{"compound": "tin(IV) oxide (SnO₂)", "space_group": "Pnma", "method": "DFT-PBEsol", "remark": "without LO-TO splitting", "maximum zone-center phonon frequency (no LO-TO splitting) [cm⁻¹]": 622, "expt.": "SnO2 (rutile (cassiterite), P42/mnm): highest zone-centre phonon 773 cm⁻¹ (Raman)"}
{"compound": "LaTiPt₂Ge₂", "space_group": "P3̄m1", "system": "on the lattice of LaScPt2Ge2", "method": "DFT-PBEsol", "nearest-neighbor distance averaged over all atoms [Å]": 2.696, "⟨d_NN⟩ (Ti site, 12-fold coordination) [Å]": 2.861}
{"compound": "MgTaN₂", "space_group": "R3̄m", "method": "DFT-HSE06", "elastic-constant Debye temperature T_D [K]": 639.5}
{"compound": "CsMgAuSeS", "space_group": "C2/m", "method": "DFT-PBEsol", "electron effective mass m* [mₑ]": 0.39}
{"compound": "LiAgGa₂S₄", "space_group": "I4̄2m", "system": "+2.4% biaxial strain in the (001) plane, other dimensions held", "method": "DFT-HSE06", "nearest-neighbor distance averaged over all atoms [Å]": 2.377, "minimum first-shell distance around Ag [Å]": 2.575, "longest center-to-vertex distance in the Ag coordination polyhedron [Å]": 2.575}
{"compound": "TiAg", "space_group": "P3̄m1", "system": "2 + 2 superlattice", "method": "DFT-r2SCAN", "N(E) within ~0.4 eV of E_F [states/eV per atom]": 0.822, "direction-averaged Drude plasma frequency [eV]": 2.524, "free-carrier plasma energy in the ab plane [eV]": 2.452, "c-axis unscreened plasma energy [eV]": 2.663, "direction-averaged ρλ [10⁻¹⁶ Ω m²]": 18.86, "in-plane ρλ product [10⁻¹⁶ Ω m²]": 20.34}
{"compound": "NaAuBaSe₂", "space_group": "P2/c", "method": "DFT-PBEsol", "V/N [Å³ per atom]": 29.0}
{"compound": "InGaAl₂P₄", "space_group": "I4̄", "method": "BLYP", "mean electronic dielectric constant ε_∞": 9.523, "orientationally averaged refractive index in the long-wavelength limit": 3.086}
{"compound": "magnesium selenate (MgSeO₄)", "space_group": "Pmn2₁", "method": "DFT-PBEsol", "static dielectric constant": 7.3}
{"compound": "Cs₂MgH₄", "space_group": "I4/mmm", "method": "PET-OMat-S+D3(BJ) (machine-learned potential)", "remark": "without LO-TO splitting", "maximum zone-center phonon frequency (no LO-TO splitting) [cm⁻¹]": 1098}
{"compound": "Cd₂Zn₃S₂Se₃", "space_group": "Imm2", "system": "+1.5% biaxial strain in the (001) plane", "method": "DFT-PBEsol", "energy relative to the unstrained structure [meV/atom]": 2.060, "direction-averaged in-plane stress σ_ip (positive for tension) [GPa]": 0.938}
{"compound": "YVS₄", "space_group": "P1̄", "system": "at 3 GPa", "method": "r²SCAN+D3(BJ)", "remark": "without LO-TO splitting", "maximum zone-center phonon frequency (no LO-TO splitting) [cm⁻¹]": 553}
{"compound": "AuCu₅Al₂", "space_group": "I4/mmm", "method": "r²SCAN+SOC", "N(E) within ~0.2 eV of E_F [states/eV per atom]": 0.298}
{"compound": "PtAg₃", "space_group": "Pm3̄m", "system": "+2% uniaxial strain along [001]", "method": "DFT-PBEsol", "remark": "without LO-TO splitting", "maximum zone-center phonon frequency (no LO-TO splitting) [cm⁻¹]": 188}
{"compound": "Ni₄MnCu₃", "space_group": "Fmm2", "method": "DFT (LDA)", "remark": "doubtful: it includes the strain energy of another functional's geometry", "excess enthalpy over a mechanical mixture of Pmmn NiCu and Pmmn NiMn [meV/atom]": 56.58}
{"compound": "AgCu₂AuSn₂", "space_group": "I4mm", "system": "+1.8% shear strain between [110] and [001]", "method": "r²SCAN+SOC", "N(E) within ~0.2 eV of E_F [states/eV per atom]": 0.301}
{"compound": "Sr₃CaS₄", "space_group": "P4/mmm", "method": "MACE-MPA-0+D3(BJ) (machine-learned potential)", "lowest zone-center optical phonon frequency (negative if imaginary) [cm⁻¹]": 61.15}
{"compound": "Ni3AgAu2In6", "space_group": "R-3", "method": "DFT-r2SCAN", "remark": "without LO-TO splitting", "maximum zone-center phonon frequency (no LO-TO splitting) [cm⁻¹]": 221}
{"compound": "In5As4Sb", "space_group": "I-4m2", "method": "PET-OMat-S (machine-learned potential)", "elastic stiffness coefficient c44 [GPa]": 31.10, "ν (Hill average)": 0.283, "Vickers hardness predicted by an empirical model [GPa]": 3.484, "longitudinal acoustic velocity (polycrystalline average) [km s⁻¹]": 3.780, "v_t (polycrystal) [km s⁻¹]": 2.080, "elastic-constant Debye temperature T_D [K]": 219.7}
{"compound": "Fr₂WOCl₅", "space_group": "I4mm", "method": "DFT-r2SCAN", "length of lattice vector a [Å]": 7.248, "cell length c [Å]": 10.77, "density [g/cm³]": 4.831, "nearest-neighbor distance averaged over all atoms [Å]": 2.537, "minimum first-shell distance around Fr [Å]": 3.639, "longest center-to-vertex distance in the Fr coordination polyhedron [Å]": 3.723}
{"compound": "Y₂PtAg", "space_group": "Amm2", "method": "DFT-PBEsol", "lowest zone-center optical phonon frequency (negative if imaginary) [cm⁻¹]": 79.64}
{"compound": "Nb₂Mo₂Se₅Te₃", "space_group": "P3m1", "method": "DFT (LDA)", "N(E) within ~0.4 eV of E_F [states/eV per atom]": 0.462, "maximum spin magnetic moment on a single atom [Bohr magnetons]": 0.000}
{"compound": "KLi2As", "space_group": "Pmmn", "method": "PBEsol+D3", "V/N [Å³ per atom]": 22.0}
{"compound": "Cs2CaCl2I2", "space_group": "I4/mmm", "method": "PET-OMat-S (machine-learned potential)", "V/N [Å³ per atom]": 42.7}